First-principles data

Task: estimate the r²SCAN result for Li2TiN2 in Pmma.
Answer: bulk modulus B 113 GPa

Task: estimate the HSE result for LiSi<sub>6</sub>N<sub>4</sub> in P1.
Answer: theoretical direct band gap 1.84 eV

Q: What does G₀W₀@r2SCAN give for GeB<sub>4</sub>O<sub>7</sub> in Pmn2<sub>1</sub> (start: r²SCAN)?
A: The min. E<sub>g</sub>^dir (G0W0, r2SCAN start) is 7.50 eV and the difference between the direct and fundamental band gaps (G0W0 from r2SCAN) is 0.68 eV.

Q: What does r2SCAN+rVV10 give for NdAuTe (neodymium gold telluride) in P4/nmm?
A: The ΔE<sub>f</sub> is -1.23 eV/atom.

Q: What does r2SCAN+rVV10 give for K<sub>2</sub>AgSbS<sub>3</sub> (100) in P2<sub>1</sub>3?
A: The γ<sub>surf</sub> is 0.35 J m-2.

Q: What does r2SCAN+U+rVV10 give for PbCu2O4 in I41/a?
A: The crystal density is 8.77 g/cm3 and the decomposition energy ΔE<sub>d</sub> (compound minus competing phases) is -5 meV atom⁻¹.

Q: What does r²SCAN give for Sc2CoGe6 in Cmce?
A: The crystal density is 6.20 g/cm3, the decomposition energy ΔE<sub>d</sub> (compound minus competing phases) is 0 meV atom⁻¹, the cohesion energy is 4.44 eV/atom and the Fermi-level density of states is 0.39 per eV per atom.

Task: estimate the r2SCAN+D4 result for ordered TaTe<sub>1.5</sub>Se<sub>0.5</sub> in Cm.
Answer: modulus of rigidity 25 GPa and modulus of elasticity 61 GPa

Q: What does r²SCAN give for Zn<sub>2</sub>MoO<sub>4</sub> (zinc molybdenum oxide) in P4<sub>1</sub>22?
A: The ΔE<sub>f</sub> is -1.75 eV/atom.

Task: estimate the r²SCAN result for ordered Zr<sub>0.25</sub>Ti<sub>0.75</sub>Ru in Im-3m.
Answer: crystal density 8.74 g/cm3, decomposition energy ΔE<sub>d</sub> (compound minus competing phases) 43 meV atom⁻¹, cohesion energy 6.38 eV/atom and Fermi-level density of states 0.24 per eV per atom

Task: estimate the r²SCAN result for YZnF<sub>5</sub> (yttrium zinc fluoride) in C2/c.
Answer: self-trapped hole (STH) binding energy 1.19 eV and hole polaron level above the VBM 2.84 eV

Task: estimate the r²SCAN result for CsHf<sub>2</sub>N<sub>3</sub> (cesium hafnium nitride) in R3m.
Answer: modulus of rigidity 47 GPa and modulus of elasticity 128 GPa

Task: estimate the r²SCAN result for NiP (nickel phosphide) in Cmc2<sub>1</sub>.
Answer: V/N 12.2 Å3/atom
When NiP (Pbca) is measured, the volume is 12.72 Å³/atom (diffraction).

Q: What does r2SCAN+rVV10 give for La2Ti3O9 in C2/m?
A: The ΔE<sub>f</sub> is -3.60 eV/atom.

Q: What does r2SCAN+rVV10 give for CsPd<sub>2</sub>AlGe (cesium palladium aluminum germanide) in P4/nmm?
A: The ΔE<sub>f</sub> is -0.35 eV/atom.

Q: What does r2SCAN0 give for PdF2 in Pa-3?
A: The theoretical direct band gap is 4.77 eV, the crystal density is 6.39 g/cm3 and the decomposition energy ΔE<sub>d</sub> (compound minus competing phases) is -279 meV atom⁻¹.
When PdF2 (phase not stated) is measured, the density is 5.76 g/cm³.

Task: estimate the r²SCAN result for the (2-1-12) surface plane of Na<sub>2</sub>Sc<sub>6</sub>S<sub>9</sub> (sodium scandium sulfide) in P-31m.
Answer: work function 3.50 eV

Q: What does HSE give for GdCuHg<sub>10</sub>Se<sub>4</sub>S<sub>8</sub> in P1?
A: The theoretical energy gap is 0.42 eV.

Task: estimate the HSE result for YBi<sub>2</sub>I<sub>3</sub> (yttrium bismuth iodide) in P31m.
Answer: theoretical direct band gap 1.93 eV and theoretical E<sub>gap</sub> with SO coupling 1.51 eV

Q: What does band alignment (HSE06, as a correction to r2SCAN+rVV10) give for the (110) surface of Pb2SnO4 in Pbam (against: water)?
A: The band-edge margin for hydrogen production at pH 7 with the HSE06 hybrid functional is 2.11 eV, the VBM offset below the O₂/H₂O redox level at pH 7 (HSE06) is -0.20 eV and the limiting overpotential available for splitting neutral water on the most stable crystal face at the HSE06 level is -0.20 eV.

Q: What does r²SCAN give for BaRhPdInPb (201) in P4/nmm?
A: The work function is 3.23 eV.

Q: What does HSEsol give for LiCaMgSiN3 in C2/m?
A: The theoretical direct band gap is 4.50 eV, the crystal density is 2.96 g/cm3 and the decomposition energy ΔE<sub>d</sub> (compound minus competing phases) is 45 meV atom⁻¹.

Q: What does HSE give for Sr<sub>12</sub>Ga<sub>4</sub>Al<sub>10</sub>O<sub>32</sub>Te in I-4?
A: The theoretical energy gap is 2.37 eV.

Task: estimate the r²SCAN result for LaTh<sub>3</sub>Al<sub>8</sub> intermetallic in P6/mmm.
Answer: V/N 23.9 Å3/atom